Crystal	Symmetry	System	Method	Atomic volume [Å3/atom]	measured
BiTe3	P4/mmm, #123	-	DFT-r2SCAN	33	-
Ga4BAs5	R3m, #160	-	GFN1-xTB (tight binding)	22	-
MoNi2	Cmcm, #63	-	r2SCAN+rVV10	12	-
CaGa2Te4	P-42m, #111	-	PET-OMat-S (machine-learned potential)	38	-
MgSn5	P-62m, #189	uniaxially strained by +0.75% along [0001]	DFT-r2SCAN	26	-
Ba3CaTe4	Cmmm, #65	-	SevenNet-0 (machine-learned potential)	41	-
MgHN	Ama2, #40	-	PET-MAD-S 1.6 (machine-learned potential)	10	MgHN (P6/m): volume 11.87 Å³/atom (300 K, diffraction)
SnGeSeTe	R3m	at 1.5 GPa	DFT-r2SCAN	27	-
Nb2Pd	Fmmm, #69	-	DFT-PBEsol	16	-
ε-dititanium nitride	-	-	DFT-HSE06	12	volume 12.37 Å³/atom (diffraction)
K2AuBr3Cl	Amm2, #38	-	DFT-HSE06	34	-
Pb2Ti3O8	C2/m, #12	-	DFT-PBEsol	14	-
HfTeH2	I4mm, #107	-	DFT-r2SCAN	15	-
half-Heusler TiPtGe	-	external pressure of 5 GPa	SevenNet-l3i5 (machine-learned potential)	17	-
purple plague (AuAl2)	Fm-3m, #225	biaxially strained by -0.5% in the (111) plane	DFT-r2SCAN	18	unstrained AuAl2 (Fm-3m): volume 18.00 Å³/atom (diffraction)
FrBrCl	C2/m	-	DFT-PBEsol	42	-